Simulation summary

r²SCAN+D4 run on As2EuIn2 (No. 194) finished: net magnetic moment = 1.40 μB/atom; vs expt.: saturation moment per atom 1.38 μB (single crystal, in a saturating field, 2 K, magnetization isotherm)
PBE0 run on monoclinic CuF2 (remark: in its own antiferromagnetic order) finished: net magnetic moment = 0.00 μB/atom
BLYP run on Heusler Mn2VGa (Fm-3m) finished: net magnetic moment = 0.49 μB/atom; vs expt.: saturation moment per atom 0.45 μB (polycrystal, 5 K, SQUID VSM magnetisation)
r²SCAN+D3 run on Pd2HfIn (Fm-3m) finished: net magnetic moment = 0.00 μB/atom
hybrid DFT (HSE06) run on cubic FeS2 finished: net magnetic moment = 0.00 μB/atom
PBE+D3 run on AuCu3-type LuPt3 finished: net magnetic moment = 0.00 μB/atom
revTPSS run on KYbSiS4 (P21) (remark: in its own antiferromagnetic order) finished: net magnetic moment = 0.00 μB/atom
vdW-DF2 run on C15 Co2Zr (No. 227) finished: net magnetic moment = 0.16 μB/atom